Simulation summary

At the DFT-r2SCAN level, MgNaP (space group R-3m, no. 166) shows an isotropic average of the lattice thermal conductivity tensor at 300 K of 6.678 W/mK, a κL perpendicular to c at 300 K of 7.623 W/mK, a c-axis lattice thermal conductivity at 300 K of 4.788 W/mK and an isotropic average of the lattice thermal conductivity tensor at 300 K in the absence of isotopic disorder of 6.738 W/mK.
At the PET-OMat-S (machine-learned potential) level, Ge3Si (space group P-4m2) (at 4 GPa) shows an isotropic average of the lattice thermal conductivity tensor at 300 K of 52.32 W/mK, a κL perpendicular to c at 300 K of 53.95 W/mK, a c-axis lattice thermal conductivity at 300 K of 49.07 W/mK and an isotropic average of the lattice thermal conductivity tensor at 300 K in the absence of isotopic disorder of 59.09 W/mK.
Measurements on GaAs (F-43m) find a thermal conductivity of 0.46 W/(cm K), or 46 W/(m K) (high resistivity). At the PET-OMAD-S (machine-learned potential) level, SC16 gallium monoarsenide shows an isotropic average of the lattice thermal conductivity tensor at 300 K of 10.45 W/mK and an isotropic average of the lattice thermal conductivity tensor at 300 K in the absence of isotopic disorder of 10.49 W/mK.
According to PET-MAD-S 1.6 (machine-learned potential), AlB2N3 (space group I-4m2) (at 6 GPa) has an isotropic average of the lattice thermal conductivity tensor at 300 K of 232.7 W/mK, a κL perpendicular to c at 300 K of 269.1 W/mK and an isotropic average of the lattice thermal conductivity tensor at 300 K in the absence of isotopic disorder of 250.8 W/mK.
At the DFT-r2SCAN level, zinc silicon nitride (ZnSiN2) (space group R3m, no. 160) (at 3 gigapascals) shows an isotropic average of the lattice thermal conductivity tensor at 300 K of 63.32 W/mK, a κL perpendicular to c at 300 K of 71.18 W/mK, a c-axis lattice thermal conductivity at 300 K of 47.60 W/mK and an isotropic average of the lattice thermal conductivity tensor at 300 K in the absence of isotopic disorder of 74.09 W/mK.
At the PET-OMAD-S (machine-learned potential) level, CN (space group Pnnm, no. 58) (ε_biax = +1% in the (010) plane) shows an isotropic average of the lattice thermal conductivity tensor at 300 K of 432.9 W/mK and an isotropic average of the lattice thermal conductivity tensor at 300 K in the absence of isotopic disorder of 441.6 W/mK.
Measurements on InAs (P63mc) find a thermal conductivity of 14 W/(m K) (nanostructure, 70 nm, along c, 295 K, 3-omega on suspended single nanowires). According to PET-OMAD-S (machine-learned potential), 2H-indium monoarsenide (ε_biax = -4.5% in the (0001) plane) has an isotropic average of the lattice thermal conductivity tensor at 300 K of 12.90 W/mK, a κL perpendicular to c at 300 K of 11.31 W/mK, a c-axis lattice thermal conductivity at 300 K of 16.06 W/mK and an isotropic average of the lattice thermal conductivity tensor at 300 K in the absence of isotopic disorder of 12.91 W/mK.
According to PET-MAD-S 1.6+D3(BJ) (machine-learned potential), wurtzite magnesium telluride (space group P6_3mc, no. 186) (at 2 gigapascals) has an isotropic average of the lattice thermal conductivity tensor at 300 K of 8.732 W/mK, a κL perpendicular to c at 300 K of 8.119 W/mK, a c-axis lattice thermal conductivity at 300 K of 9.957 W/mK and an isotropic average of the lattice thermal conductivity tensor at 300 K in the absence of isotopic disorder of 9.038 W/mK.
Experimentally, CuInS2 (chalcopyrite, I-42d) has a thermal conductivity of 0.037 W/(cm K). According to DFT-PBEsol, copper indium disulfide (CuInS2) (space group R3m, no. 160) (remark: doubtful) has an isotropic average of the lattice thermal conductivity tensor at 300 K of 5.068 W/mK, a c-axis lattice thermal conductivity at 300 K of 2.944 W/mK and an isotropic average of the lattice thermal conductivity tensor at 300 K in the absence of isotopic disorder of 5.099 W/mK.
At the DFT-r2SCAN level, Al2InP2Sb (space group P3m1, no. 156) (remark: doubtful) shows an isotropic average of the lattice thermal conductivity tensor at 300 K of 13.34 W/mK, a κL perpendicular to c at 300 K of 17.24 W/mK, a c-axis lattice thermal conductivity at 300 K of 5.549 W/mK and an isotropic average of the lattice thermal conductivity tensor at 300 K in the absence of isotopic disorder of 13.37 W/mK.
In experiments on Zn5CdSe6 (alloy, F-43m), the thermal conductivity is 3.946 W/(m K) (295 K, photopyroelectric diffusivity and effusivity). At the PET-OMat-S (machine-learned potential) level, Zn5CdSe6 (space group P31m) shows an isotropic average of the lattice thermal conductivity tensor at 300 K of 7.186 W/mK, a κL perpendicular to c at 300 K of 6.969 W/mK, a c-axis lattice thermal conductivity at 300 K of 7.619 W/mK and an isotropic average of the lattice thermal conductivity tensor at 300 K in the absence of isotopic disorder of 7.387 W/mK.
In the lab, unstrained ZnTe (cubic, F-43m) shows a thermal conductivity of 0.18 W/(cm K), or 18 W/(m K) (300 K). At the PET-MAD-S 1.6 (machine-learned potential) level, hexagonal zinc telluride (space group P6_3mc, no. 186) (ε_biax = +0.75% in the (10-10) plane) shows an isotropic average of the lattice thermal conductivity tensor at 300 K of 23.41 W/mK, a κL perpendicular to c at 300 K of 23.30 W/mK, a c-axis lattice thermal conductivity at 300 K of 23.63 W/mK and an isotropic average of the lattice thermal conductivity tensor at 300 K in the absence of isotopic disorder of 24.48 W/mK.